Computed values

crystal & symmetry & case & method & remark & result & experiment \\
\hline
Ga5Al3Se4S4 & P3m1 & - & GW (G0W0 from r2SCAN) & - & computed largest spacing between adjacent energy levels near the Fermi level 1.841 eV; computed ε(lowest unoccupied) − ε(highest occupied) 1.841 eV & - \\
Sr$_2$SnO$_4$ & Pbam & point defect Sr$_\text{i}^{0}$, supercell size: 28 atoms & HSE06 & doubtful & computed largest spacing between adjacent energy levels near the Fermi level 0.984 eV & undoped Sr2SnO4 (Cmce): optical gap = 4.6 eV (roughly, at an unstated temperature, by optical absorption) \\
AlB2-type NbB$_2$ & - & point defect Ga$_\text{Nb}$, x_Ga = 12.5% & r2SCAN & - & a 3.071 Å; lattice constant c 3.392 Å; average nearest-neighbor distance at the 12-coordinate dopant site 2.452 Å; lattice volume change on a per-atom basis 0.071 % & - \\
Sr$_5$Bi$_3$O & Fmmm & point defect Sn$_\text{Bi}$ (9-fold site), substituted fraction x = 1/12 & PBEsol & doubtful: the cells may differ in a second way, such as a distortion that only some of them made, so their differences needn't come from the stated change & D(E) averaged from about 0.4 eV below to about 0.4 eV above E$_F$ 0.208 states/eV per atom & - \\
Ta$_5$Nb$_2$N$_7$ & P-6m2 & - & AM05 & doubtful: it includes the strain energy of another functional's geometry & E$_{form}$ -1.47 eV/atom & - \\
Sn2PtSe6 & P-31m & sheet, 2 layers & HSEsol & - & E$_{vac}$ − E$_{CBM}$ 4.59 eV & - \\
Pd$_2$CuIn & I4/mmm & (100)-oriented surface, 10.1 Å thick film & optB88-vdW & doubtful & D(E) averaged from about 0.2 eV below to about 0.2 eV above E$_F$ 0.375 states/eV per atom & - \\
KSrBrI2 & Cmcm & neutral K-on-Sr antisite, 30-atom cell, from the pure elements & PET-OMat-S+D3(BJ) (machine-learned potential) & - & E$_f$ 2.20 eV & - \\
AgSn$_4$Sb$_5$ & I4/mmm & (100)-oriented surface, 8.5 Å thick film & LDA & doubtful: it includes the strain energy of another functional's geometry & E$_{surf}$ 0.47 J m-2 & - \\
Bi$_2$AsTe & R-3m & - & r2SCAN & - & a 4.512 Å; lattice constant c 20.51 Å; mass per unit volume 8.549 g/cm3; average distance from each atom to its closest neighbor 3.063 Å; minimum distance between any two atoms 3.006 Å & - \\
Sr2CaIr & Pnma & neutral Xe interstitial, 32-atom cell, from the pure elements & OFR2 & doubtful: it includes the strain energy of another functional's geometry & E$_f$ 3.00 eV & - \\
LaIrZn$_{11}$ & P-1 & point defect Ir$_\text{Zn}^{0}$ (next to 10 Zn), 26-atom supercell, referenced to the pure elements & SevenNet-l3i5 (machine-learned potential) & - & E$_f$ -1.01 eV & - \\